DFT results

At the PBEsol level, Pb3Se2Te [Immm] shows an a-axis length of 4.390 angstrom, a cell length b of 6.237 angstrom, a lattice constant c of 13.18 angstrom, a density of 8.347 g/cc and a mean NN distance of 3.060 angstrom.
According to r2SCAN, Ba2YCu3O8 [P4/mmm] (-2% biaxial strain in the (001) plane) has an a-axis length of 3.803 angstrom, a lattice constant c of 11.60 angstrom, a density of 6.754 g/cc, a mean NN distance of 2.073 angstrom, a minimum first-shell coordination distance d_min of O of 1.902 angstrom and a longest center-to-vertex distance in the O coordination polyhedron of 2.040 angstrom.
At the PBEsol level, FeTaO4 [F222] (+1.6% uniaxial strain along [100]) shows an a-axis length of 5.472 angstrom, a cell length b of 5.474 angstrom, a lattice constant c of 9.820 angstrom, a density of 6.794 g/cc, a mean NN distance of 1.969 angstrom and a minimum first-shell coordination distance d_min of Fe of 1.974 angstrom.
As measured, InF3 (R-3c) at ambient pressure has a = 5.41, c = 14.377 Å (diffraction). As measured, InF3 (hexagonal, R-3c) at ambient pressure has a density of 4.39 g/cm³ (298 K). According to r2SCAN, indium(III) fluoride [R-3c] (at 15 GPa) has an a-axis length of 4.772 angstrom, a lattice constant c of 14.27 angstrom, a density of 6.080 g/cc, a mean NN distance of 2.039 angstrom, a minimum first-shell coordination distance d_min of F of 2.039 angstrom and a longest center-to-vertex distance in the F coordination polyhedron of 2.039 angstrom.
Experiment gives Si (P63/mmc) a = 3.8, c = 6.28 Å (δ-Si, α-La type, decompressed from β-Si). Experiment gives Si (Fd-3m) a density of 2.3 g/cm³ (298 K, rounded value). According to PBE, 2H-elemental silicon has an a-axis length of 3.851 angstrom, a lattice constant c of 6.363 angstrom, a density of 2.283 g/cc, a mean NN distance of 2.363 angstrom and a minimum pair distance r_min around Si sites of 2.363 angstrom.
According to PBEsol, SnSiO4 [F-43m] (at 1 GPa) has an a-axis length of 8.117 angstrom, a density of 2.618 g/cc, a mean NN distance of 1.665 angstrom, a minimum first-shell coordination distance d_min of O of 1.619 angstrom, a longest center-to-vertex distance in the O coordination polyhedron of 1.619 angstrom and a ΔV/V_0 of -0.889 %.
According to PBEsol, SiGeN2O [P2_1] (+2% biaxial strain in the (100) plane) has an a-axis length of 5.333 angstrom, a cell length b of 5.087 angstrom, a lattice constant c of 5.498 angstrom, a density of 3.621 g/cc, a mean NN distance of 1.705 angstrom and a minimum first-shell coordination distance d_min of N of 1.742 angstrom.
At the r2SCAN level, Cd2Zn3S4Se [R3m] shows an a-axis length of 3.975 angstrom, a lattice constant c of 49.25 angstrom, a density of 4.643 g/cc, a mean NN distance of 2.406 angstrom, a minimum first-shell coordination distance d_min of Cd of 2.503 angstrom and a longest center-to-vertex distance in the Cd coordination polyhedron of 2.537 angstrom.
At the r2SCAN level, MgZn3SSe3 [Pm] shows an a-axis length of 8.018 angstrom, a cell length b of 4.007 angstrom, a lattice constant c of 11.31 angstrom, a density of 4.472 g/cc, a mean NN distance of 2.426 angstrom and a ∠(a, c) of the conventional cell of 90.05 deg.
According to PBEsol, HfZrCSe [R3m] (-1.2% biaxial strain in the (0001) plane) has an a-axis length of 3.393 angstrom, a lattice constant c of 18.86 angstrom, a density of 9.555 g/cc, a mean NN distance of 2.398 angstrom, a minimum first-shell coordination distance d_min of Se of 2.755 angstrom and a longest center-to-vertex distance in the Se coordination polyhedron of 2.795 angstrom.
According to PBEsol, ZnHgTe2 [P-4m2] (+1% biaxial strain in the (001) plane) has an a-axis length of 4.487 angstrom, a lattice constant c of 6.239 angstrom, a density of 6.889 g/cc, a mean NN distance of 2.696 angstrom, a minimum first-shell coordination distance d_min of Zn of 2.657 angstrom and a longest center-to-vertex distance in the Zn coordination polyhedron of 2.657 angstrom.
At the PBEsol level, SrCaTiMnO6 [Pmmm] (+0.75% biaxial strain in the (001) plane) shows an a-axis length of 3.854 angstrom, a cell length b of 5.401 angstrom, a lattice constant c of 5.347 angstrom, a density of 4.872 g/cc, a mean NN distance of 2.046 angstrom and a minimum first-shell coordination distance d_min of Ti of 1.927 angstrom.
As measured, unstrained PtCu (L1_1 (rhombohedral, ordered), R-3m) has a = 2.7, c = 12.9 Å. As measured, unstrained PtCu (rhombohedral mineral, R-3m) has a density of 15.63 g/cm³ (calculated from X-ray cell). At the r2SCAN level, L1₁-ordered PtCu (-0.5% biaxial strain in the (0001) plane) shows an a-axis length of 2.710 angstrom, a lattice constant c of 12.80 angstrom, a density of 15.82 g/cc, a mean NN distance of 2.646 angstrom, a minimum first-shell coordination distance d_min of Cu of 2.646 angstrom and a longest center-to-vertex distance in the Cu coordination polyhedron of 2.710 angstrom.
At the PBEsol level, YInSc5N7 [Cm] (-2% biaxial strain in the (001) plane) shows an a-axis length of 10.46 angstrom, a cell length b of 3.159 angstrom, a lattice constant c of 9.784 angstrom, a density of 5.440 g/cc, a mean NN distance of 2.206 angstrom and a minimum first-shell coordination distance d_min of Y of 2.296 angstrom.
At the PBE+D3(BJ) level, WMo3S3Se5 [P3m1] shows an a-axis length of 3.229 angstrom, a lattice constant c of 25.01 angstrom, a density of 7.080 g/cc, a mean NN distance of 2.467 angstrom, a minimum first-shell coordination distance d_min of S of 2.408 angstrom and a longest center-to-vertex distance in the S coordination polyhedron of 2.416 angstrom.
According to PBE, TiNbSi4 [Amm2] has an a-axis length of 3.598 angstrom, a cell length b of 3.556 angstrom, a lattice constant c of 13.81 angstrom, a density of 4.758 g/cc and a mean NN distance of 2.521 angstrom.
According to PBEsol, a two-dimensional structure of ZrSnSe2Te2 has an a-axis length of 3.804 angstrom, a cell length b of 6.951 angstrom, a mean NN distance of 2.773 angstrom, a separation of the outermost nuclei along the surface normal of 3.675 angstrom, a minimum first-shell coordination distance d_min of Sn of 2.799 angstrom and a longest center-to-vertex distance in the Sn coordination polyhedron of 2.902 angstrom.
In the lab, LiBO2 (monoclinic, infinite BO2 chains, P21/c) shows a = 5.853, b = 4.346 Å (single crystal, P2_1/c setting, single-crystal XRD, on the paper's own axes). In the lab, unstrained LiBO2 (P21/c) shows a density of 2.18 g/cm³. At the PBEsol level, alpha-lithium metaborate (-1.5% uniaxial strain along [001]) shows an a-axis length of 5.873 angstrom, a cell length b of 4.371 angstrom, a lattice constant c of 6.309 angstrom, a density of 2.264 g/cc, a mean NN distance of 1.498 angstrom and a minimum first-shell coordination distance d_min of Li of 1.928 angstrom.
At the r2SCAN level, YSc2AlN4 [Cm] (-0.75% biaxial strain in the (100) plane) shows an a-axis length of 10.55 angstrom, a cell length b of 3.140 angstrom, a lattice constant c of 5.609 angstrom, a density of 4.731 g/cc, a mean NN distance of 2.138 angstrom and a minimum first-shell coordination distance d_min of Al of 2.029 angstrom.
At the PBE level, Ru3Rh2NiAl6 [Immm] shows an a-axis length of 4.213 angstrom, a cell length b of 5.972 angstrom, a lattice constant c of 12.65 angstrom, a density of 7.616 g/cc, a mean NN distance of 2.568 angstrom and a minimum first-shell coordination distance d_min of Rh of 2.579 angstrom.
According to PBE, Ag5CuSn2 [Pm] (+2% biaxial strain in the (001) plane) has an a-axis length of 5.236 angstrom, a cell length b of 4.891 angstrom, a lattice constant c of 5.889 angstrom, a density of 9.251 g/cc, a mean NN distance of 2.902 angstrom and a minimum first-shell coordination distance d_min of Ag of 2.882 angstrom.
According to r2SCAN, HfZrNb2O8 [Amm2] (-1% biaxial strain in the (001) plane) has an a-axis length of 3.530 angstrom, a cell length b of 7.056 angstrom, a lattice constant c of 10.28 angstrom, a density of 7.565 g/cc, a mean NN distance of 2.036 angstrom and a minimum first-shell coordination distance d_min of Hf of 2.036 angstrom.
Measurements on PbZrO3 (cubic perovskite, Pm-3m) at ambient pressure find a density of 7.9826 g/cm³ (520 K, X-ray density from lattice constant). Measurements on PbZrO3 (cubic perovskite, paraelectric, Pm-3m) at ambient pressure find a = 4.16 Å (523 K). According to PBEsol, cubic lead zirconium oxide (at 2 GPa) has an a-axis length of 4.127 angstrom, a density of 8.182 g/cc, a mean NN distance of 2.235 angstrom, a minimum first-shell coordination distance d_min of Zr of 2.064 angstrom, a longest center-to-vertex distance in the Zr coordination polyhedron of 2.064 angstrom and a ΔV/V_0 of -1.138 %.
According to PBEsol, ScTaP2 [P-3m1] has an a-axis length of 3.605 angstrom, a lattice constant c of 12.05 angstrom, a density of 7.045 g/cc, a mean NN distance of 2.529 angstrom, a minimum first-shell coordination distance d_min of Sc of 2.560 angstrom and a longest center-to-vertex distance in the Sc coordination polyhedron of 2.677 angstrom.
At the PBEsol level, Pt3PdSi4 [Pm] (+3.6% biaxial strain in the (100) plane) shows an a-axis length of 5.399 angstrom, a cell length b of 3.695 angstrom, a lattice constant c of 6.173 angstrom, a density of 10.84 g/cc, a mean NN distance of 2.425 angstrom and a minimum first-shell coordination distance d_min of Pd of 2.420 angstrom.
According to PBE+U, Gd2CdO2Se2 [P4_2/nmc] has an a-axis length of 3.954 angstrom and a lattice constant c of 18.77 angstrom.
According to PBEsol, Ag2In3 [C2/m] (at 0.5 GPa) (remark: doubtful: the k-mesh, or the interpolation on it, may be too coarse) has an a-axis length of 5.729 angstrom, a cell length b of 3.203 angstrom, a lattice constant c of 11.55 angstrom, a mean NN distance of 2.887 angstrom, a minimum first-shell coordination distance d_min of In of 2.887 angstrom and a longest center-to-vertex distance in the In coordination polyhedron of 3.282 angstrom.
According to rev-vdW-DF2, MoSeTe [P-6m2] has an a-axis length of 3.415 angstrom, a lattice constant c of 13.54 angstrom, a density of 7.344 g/cc, a mean NN distance of 2.638 angstrom, a minimum first-shell coordination distance d_min of Se of 2.565 angstrom and a longest center-to-vertex distance in the Se coordination polyhedron of 2.565 angstrom.
Experiment gives HfAl (Bf type, Cmcm) at ambient pressure a density of 9.07 g/cm³ (powder, X-ray density from cell). Experiment gives HfAl (Cmcm) a = 3.253, b = 10.831, c = 4.282 Å (quoted from Edshammar, on the paper's own axes). According to r2SCAN, CrB-type HfAl (at 20 GPa) has an a-axis length of 3.089 angstrom, a cell length b of 10.40 angstrom, a lattice constant c of 4.112 angstrom, a density of 10.33 g/cc, a mean NN distance of 2.630 angstrom and a minimum first-shell coordination distance d_min of Hf of 2.749 angstrom.
According to PBE+U, lithium hexafluoroferrate(III) [R-3] has an a-axis length of 8.598 angstrom and a lattice constant c of 10.23 angstrom.
According to PBE, ZrTa4C5 [R-3m] (-2% biaxial strain in the (0001) plane) has an a-axis length of 3.131 angstrom, a lattice constant c of 39.73 angstrom, a density of 12.92 g/cc, a mean NN distance of 2.229 angstrom, a minimum first-shell coordination distance d_min of Zr of 2.306 angstrom and a longest center-to-vertex distance in the Zr coordination polyhedron of 2.306 angstrom.
According to r2SCAN, Mg3Sb2As2P2 [Cmm2] (+1% uniaxial strain along [010]) has an a-axis length of 8.672 angstrom, a cell length b of 8.948 angstrom, a lattice constant c of 6.214 angstrom, a density of 3.638 g/cc, a mean NN distance of 2.653 angstrom and a minimum first-shell coordination distance d_min of As of 2.685 angstrom.